formula & space group & system & method & remark & volume [Å³ per atom] & experiment \\
\hline
MnFe6Pt & Pmm2 & - & MACE-MPA-0 (machine-learned potential) & - & 12.5 & - \\
Lu2 Mn1 Ni2 & Immm, No. 71 & - & GGA-PBEsol & - & 16.7 & - \\
Mn1 Ta2 W1 & P4/mmm, No. 123 & - & r²SCAN & - & 15.6 & - \\
Ag2 As2 Sn1 & P-3m1, No. 164 & - & r²SCAN & - & 21.5 & - \\
Ge2 Ir1 Rh1 & Pmc2$_1$, No. 26 & m/n superlattice, m = 1, n = 1 & HSE & doubtful: it relaxed to a cell whose proportions differ from the given one's by over 8% & 14.9 & - \\
ErPdAsP & P4/nmm & - & MACE-MPA-0 (machine-learned potential) & - & 18.6 & - \\
NaLiPbGeCl6 & R3 & - & GAM & - & 28.9 & - \\
TaNbZn4Tl2 & P4/mmm & 2 + 2 superlattice & GGA-PBEsol & - & 16.8 & - \\
ZrNbMo2SiGe & Pm & 1 + 1 superlattice & PET-MAD-S 1.6 (machine-learned potential) & - & 16.5 & - \\
Al1 Ga3 Sr1 & I4mm, No. 107 & - & MACE-MPA-0 (machine-learned potential) & - & 22.0 & - \\
A15 V3Si & Pm-3n & - & r²SCAN+SOC & - & 12.8 & volume = 13.15 Å³/atom (diffraction) \\
Cu2 Ir4 Ti1 Zr1 & P4/mmm, No. 123 & m/n superlattice, m = 1, n = 1 & PET-OMat-S (machine-learned potential) & - & 14.7 & - \\
C1 Mo1 N1 Nb1 & P-6m2, No. 187 & m/n superlattice, m = 4, n = 4 & PET-OMat-S (machine-learned potential) & - & 10.8 & - \\
beta-cristobalite SiO$_2$ & I-42d, No. 122 & - & PET-MAD-S 1.6 (machine-learned potential) & - & 15.0 & SiO2 (P3221): volume = 12.54 Å³/atom (diffraction) \\
C3 Mo2 Nb2 & R3m, No. 160 & m/n superlattice, m = 4, n = 4 & PET-OMAD-S (machine-learned potential) & - & 11.7 & - \\
Al1 La1 Te2 & Pm, No. 6 & - & vdW-DF-C09 & - & 28.8 & - \\
SiSe2 & I-42d & - & r²SCAN & - & 26.4 & SiSe2 (Ibam): volume = 28.25 Å³/atom (diffraction) \\
Ag1 In4 Ni1 & P4/mbm, No. 127 & m/n superlattice, m = 2, n = 2 & vdW-DF3-opt1 & - & 20.1 & - \\
N2 W1 Zn1 & P6$_3$mc, No. 186 & - & WC & - & 10.6 & - \\
Ca2 O6 Si1 Zr1 & P4/mmm, No. 123 & m/n superlattice, m = 2, n = 2 & SOGGA11-X & - & 11.7 & - \\
In1 Pt5 & Cmmm, No. 65 & - & r²SCAN & - & 15.9 & - \\
C1 Cu1 N1 S1 & P6$_3$mc, No. 186 & - & HSE & - & 17.9 & C1 Cu1 N1 S1 (Pbca): volume = 16.53 Å³/atom (diffraction) \\
NbSeSH & R3m & 1 + 1 superlattice & DFT-LDA & - & 14.8 & - \\
N2 Nb1 Ta1 & Pmma, No. 51 & m/n superlattice, m = 1, n = 1 & PET-OMat-S (machine-learned potential) & - & 10.8 & - \\